Calculated properties

hausmannite (manganese(II,III) oxide) by revPBE → highest Γ-point phonon frequency including LO-TO splitting 613 1/cm
Li₃Al₂ (#166) by DFT (PBEsol) → a 4.435 Å, lattice parameter c 13.978 Å; vs expt.: a = 4.482, c = 14.18 Å (powder X-ray diffraction)
CsCl-type PdIn by r2SCAN+D4 → cell volume per atom 17.3 Å³/atom
NiWO4 (P2/c) by LAK → spin magnetic moment of Ni 1.69 Bohr magnetons; vs expt.: ordered moment = 2.25 μB (single crystal, for Ni, single-crystal neutron diffraction)
wolframite-type magnesium tungstate, r²SCAN-relaxed geometry by HLE17 → computed minimum direct band gap 3.44 eV; vs expt.: band gap = 4.06 eV (wolframite, direct, optical absorption)
BaMgF₄ (barium magnesium fluoride) (#36) by HSE06+D3 → a 4.091 Å, b-axis lattice constant 14.433 Å, lattice parameter c 5.794 Å; vs expt.: a = 4.126, b = 14.518, c = 5.821 Å (orthorhombic BaZnF4 type, single crystal, Cmc21 setting, single-crystal diffraction data from literature, on the paper's own axes)
strontianite (strontium carbonate) (#62) by r2SCAN+D3, Reuss's bound, as under hydrostatic pressure → bulk modulus B 64 GPa; vs expt.: bulk modulus = 62 GPa (powder, high-pressure X-ray diffraction)
Pb₅S₂I₆ (#12), structure relaxed with r2SCAN+rVV10 by G0W0@PBE → computed minimum direct band gap 2.56 eV; vs expt.: optical gap = 2.0 eV (single crystal, 298 K, approximate value, reflectance)
Zn2In2S5 (R3m) by RPBE → a 3.965 Å, lattice parameter c 47.715 Å; vs expt.: a = 3.85, c = 46.27 Å (IIIa, 300 K)
Ti5Si3 (P63/mcm) by r2SCAN0 → net spin moment 0.11 μ_B/atom
rock-salt RbI (Fm-3m) by r2SCANh → computed E_gap 5.00 eV; vs expt.: band gap = 6.1 eV (rocksalt)
Sr₂Bi₂O₅ (#62), r²SCAN-relaxed geometry by HSE06 with spin-orbit coupling → computed minimum direct band gap 3.23 eV